HSE06 predicts that As2O2S [P21/c] has a theoretical least direct gap of 3.73 eV.
HSE06 predicts that Ag₂InAlTe₄ [Pmn2₁, orthorhombic] has a theoretical least direct gap of 1.09 eV.
HSE06 gives TiMo₆S₈ [P1, triclinic] a theoretical least direct gap of 0.88 eV and a theoretical band gap with spin-orbit coupling of 0.75 eV.
HSE06 gives SrPb3Se4 [Pm-3m] a theoretical least direct gap of 0.84 eV.
HSE06 gives GeAs [Pnnm, orthorhombic] a theoretical least direct gap of 1.39 eV, a density of 4.08 g/cm³ and an energy above competing phases of 21 meV/atom. As measured, GeAs (monoclinic layered, C2/m) has a band gap of 0.8 eV (single crystal, 77 K, scanning tunnelling spectroscopy). As measured, GeAs (tetragonal high-pressure phase (distorted NaCl), quenched, I4mm) has a density of 6.1 g/cm³ (X-ray density).
r²SCAN predicts that LaPaO₄ [R3̄m, rhombohedral] has a theoretical least direct gap of 3.85 eV.
HSE06 gives Nd₄Ti₃O₁₂ [R3̄, rhombohedral] (remark: 4f levels left out) a theoretical least direct gap of 4.57 eV.
HSE06 predicts that PbO₂ [Pnma, orthorhombic] has a theoretical least direct gap of 0.83 eV, a density of 10.08 g/cm³ and an energy above competing phases of 99 meV/atom. In the lab, PbO2 (P42/mnm) shows a density of 9.3 g/cm³.
HSE06 predicts that K₂SnH₆ [Fm3̄m, cubic] has a theoretical least direct gap of 2.64 eV.
HSE06 predicts that SrLaAlO₄ [I4mm, tetragonal] has a theoretical least direct gap of 4.82 eV, a density of 5.98 g/cm³ and an energy above competing phases of 7 meV/atom. Experiment gives SrLaAlO4 (tetragonal, I4/mmm) a density of 5.93 g/cm³.
HSE06 predicts that Ru2ZnGa4Ge [P42/m] has a theoretical least direct gap of 1.15 eV, a density of 7.37 g/cm³ and an energy above competing phases of 30 meV/atom.
HSE06 gives CaBi₂O₄ [P1̄, triclinic] a theoretical least direct gap of 4.09 eV.
HSE06 gives ZnSiSb2 [I-42d] a theoretical least direct gap of 1.39 eV.
HSE06 gives PtGaIrTeS2 [P21] a theoretical least direct gap of 0.87 eV, a density of 10.12 g/cm³ and an energy above competing phases of 98 meV/atom.
r2SCAN+U predicts that CsCuO [Ibca, orthorhombic] has a theoretical least direct gap of 2.37 eV and a theoretical band gap with spin-orbit coupling of 2.37 eV.
HSE06 predicts that Fe₂TiO₅ [C2/c, monoclinic] has a theoretical least direct gap of 3.45 eV, a density of 4.79 g/cm³ and an energy above competing phases of 34 meV/atom. As measured, it has a density of 4.81 g/cm³ (monoclinic, V3O5 type, single crystal, directly measured density, not X-ray). As measured, Fe2TiO5 (alloy, Cmcm) has a smallest direct gap of 2.16 eV (diffuse reflectance).
r²SCAN gives Ba₂MgTe₃ [Pnma, orthorhombic] a theoretical least direct gap of 1.97 eV.
r²SCAN predicts that K2Si4O9 [C2/m] has a theoretical least direct gap of 4.79 eV.
HSE06 gives As₂Te₃ [Pnn2, orthorhombic] a theoretical least direct gap of 1.18 eV. Experimentally, As2Te3 (C2/m) has a band gap of 1.0 eV (298 K).
HSE06 gives V₂O₅ [P4/n, tetragonal] a theoretical least direct gap of 2.70 eV. As measured, V2O5 (Pmmn) has a smallest direct gap of 2.3 eV (powder, diffuse reflectance).
HSE06 gives CePd₆O₈ [Cmmm, orthorhombic] a theoretical least direct gap of 0.68 eV.
HSE06 gives Li₃BaYMg₂Sb₄ [P3m1, trigonal] a theoretical least direct gap of 1.50 eV.
HSE06 gives ZnAu₂O₄ [C2/m, monoclinic] a theoretical least direct gap of 2.60 eV.
HSE06 predicts that KGaSb₄ [Pnma, orthorhombic] has a theoretical least direct gap of 0.83 eV, a density of 4.93 g/cm³ and an energy above competing phases of -39 meV/atom.
HSE06 gives Zn₂GeSiAs₄ [Pc, monoclinic] a theoretical least direct gap of 1.50 eV, a theoretical band gap with spin-orbit coupling of 1.26 eV, a density of 4.96 g/cm³ and an energy above competing phases of 9 meV/atom.
r²SCAN gives Fe₈OsAl₆Si₉ [P1̄, triclinic] a theoretical least direct gap of 0.29 eV.
r²SCAN gives LuBi₃O₆ [Pc, monoclinic] a theoretical least direct gap of 3.14 eV.
HSE06 gives K₂V₃O₈ [P4bm, tetragonal] a theoretical least direct gap of 3.13 eV, a density of 2.80 g/cm³ and an energy above competing phases of -27 meV/atom. In experiments on it, the optical gap is 0.5 eV (in the basal plane, ab-plane reflectance with Kramers-Kronig analysis).
HSE06 gives HgCd2ZnSb4 [Pc] a theoretical least direct gap of 0.63 eV, a density of 7.21 g/cm³ and an energy above competing phases of 26 meV/atom.
PBE0 predicts that SrAl₂O(BO₃)₂ [R32, rhombohedral] has a theoretical least direct gap of 7.18 eV, a density of 2.73 g/cm³ and an energy above competing phases of 5 meV/atom.
r²SCAN predicts that Ba₃Hf₂O₇ [I4/mmm, tetragonal] has a theoretical least direct gap of 4.25 eV.
r2SCANh gives CuGe₂N₃ [Cmc2₁, orthorhombic] a theoretical least direct gap of 1.35 eV and a density of 6.22 g/cm³.